DFT results

According to PBE+U, Pb3Co2Si4O14 in C2 has a magnetic moment of 0.35 Bohr magnetons per atom.
At the DFT-PBEsol level, CaMn2As2 in P-3m1 (+2% biaxial strain in the (0001) plane) shows a magnetic moment of 0.00 Bohr magnetons per atom.
At the DFT-PBEsol level, Pr2SnGe2 in P4/mbm shows a magnetic moment of 0.91 Bohr magnetons per atom.
According to DFT (LDA), LiFeNbO4 in Imma has a magnetic moment of 0.57 Bohr magnetons per atom.
According to DFT-PBEsol, CuAuO2 in R-3m (8 GPa) (remark: doubtful: the run may have ended in a false, metastable or unconverged electronic or spin state) has a magnetic moment of 0.00 Bohr magnetons per atom.
According to DFT-PBEsol, MnGa2SiO6 in P-6m2 (3 GPa) has a magnetic moment of 0.42 Bohr magnetons per atom.
At the DFT-PBEsol level, Co2CuAl2 in R-3m (-3.6% biaxial strain in the (0001) plane) shows a magnetic moment of 0.38 Bohr magnetons per atom.
According to SCAN, W2Mn3Si in P63/mmc (under uniaxial strain of -2.4% in the [0001] direction) has a magnetic moment of 0.81 Bohr magnetons per atom.
At the DFT-PBE level, SrCo2As2 in I4/mmm shows a magnetic moment of 0.20 Bohr magnetons per atom.
At the SCAN level, CrPtTe4 in P-3m1 shows a magnetic moment of 0.46 Bohr magnetons per atom.
According to DFT-r2SCAN, LiNbO3-type NiTiO3 (biaxially strained by -1% in the (0001) plane) has a magnetic moment of 0.00 Bohr magnetons per atom. Experiment gives unstrained NiTiO3 (R-3) a saturation moment per atom of 0.446 μB (in a saturating field, 1.5 K, pulsed-field magnetisation).
At the DFT-PBE level, Fe3Ni5Zn2 in P4/mmm (-0.75% biaxial strain in the (001) plane) shows a magnetic moment of 1.01 Bohr magnetons per atom.
According to DFT (LDA), Co2Si in Fm-3m (FM state) has a magnetic moment of 0.16 Bohr magnetons per atom.
At the DFT-PBE level, Co3Pd in P-3m1 shows a magnetic moment of 1.33 Bohr magnetons per atom.
At the DFT-PBE level, MnNiTi2O6 in R3 (remark: not the ground state) shows a magnetic moment of 0.68 Bohr magnetons per atom.
At the DFT-PBEsol level, Co3Ag3Sn2 in Pmm2 shows a magnetic moment of 0.50 Bohr magnetons per atom.
According to DFT-PBE, NiMn in P4/mmm (on the lattice of NiPt) has a magnetic moment of 2.15 Bohr magnetons per atom.
At the DFT-r2SCAN level, TiVO4 in Cm shows a magnetic moment of 0.17 Bohr magnetons per atom.
At the DFT-r2SCAN level, Mn3SbO4F3 in R3 shows a magnetic moment of 0.00 Bohr magnetons per atom.
According to DFT-PBE, a 2D form of MnFeBr4 (+2% in-plane uniaxial strain perpendicular to the shortest lattice vector) has a magnetic moment of 1.50 Bohr magnetons per atom.
At the DFT-PBEsol level, PdRuCo4Pt2 in P2/m shows a magnetic moment of 1.02 Bohr magnetons per atom.
According to WC, TiNbO4 in I-4m2 (+1.6% uniaxial strain along [110]) has a magnetic moment of 0.07 Bohr magnetons per atom.
At the vdW-DF-C09 level, Ru2RhCo in Pmm2 (biaxially strained by +3% in the (001) plane) shows a magnetic moment of 0.00 Bohr magnetons per atom.
At the r2SCAN+rVV10 level, MnRu2Al in I4/mmm (-3% biaxial strain in the (001) plane, other dimensions held) shows a magnetic moment of 0.00 Bohr magnetons per atom.